DFT results

Q: What does HSE06@PBE give for ordered Hf0.75Zr0.25Se2 (#164)?
A: The calculated band gap is 0.92 eV.

Q: What does AM05 give for the ordered Sn0.5Ge0.25Si0.25 (11-20) surface (#160) (hydrogen-terminated film, 6.4 Å thick)?
A: The calculated band gap is 1.19 eV.

Task: estimate the PBE+D3(BJ) result for WSSe (R3m).
Answer: calculated band gap 0.84 eV
When WSSe (R3m) is measured, the optical gap is 1.84 eV (film, 1 layer, photoluminescence band centre).

Task: estimate the rev-vdW-DF2 result for Li6SbAs (Amm2).
Answer: calculated band gap 0.55 eV

Q: What does HSE06 hybrid DFT give for a (001)-oriented film of CsCl (ca. 11 Å thick)?
A: The calculated band gap is 5.74 eV.

Q: What does HSE06 hybrid DFT give for ordered Hf0.5Zr0.5O2 (#7)?
A: The calculated band gap is 5.70 eV.

Task: estimate the PBE0@PBE result for ordered Mg0.5Zn0.5Se (#186).
Answer: calculated band gap 3.24 eV

Task: estimate the r2SCAN meta-GGA result for the (311) surface of CaCl2 (Fm-3m) (10.0 Å film).
Answer: calculated band gap 5.81 eV
Experiment gives bulk CaCl2 (Pnnm) a band gap of 10.5 eV (single crystal, XPS and quantum yield).

Q: What does revTPSS give for a (100)-oriented film of ordered Sn0.5Ge0.5O2 (thickness ≈ 10 Å, indexed as {110} in the underlying tetragonal cell)?
A: The calculated band gap is 0.80 eV.

Q: What does PBE0@PBE give for the ordered In0.5Al0.5Sb (11-20) surface (#156) (4.5 Å thick film)?
A: The calculated band gap is 2.73 eV.

Task: estimate the HSE06 hybrid DFT result for ScInSi2O7 (#5).
Answer: calculated band gap 5.50 eV

Q: What does DFT (PBEsol) give for W2CoIr3 (R-3m) (remark: not the ground state)?
A: The calculated band gap is 0.00 eV.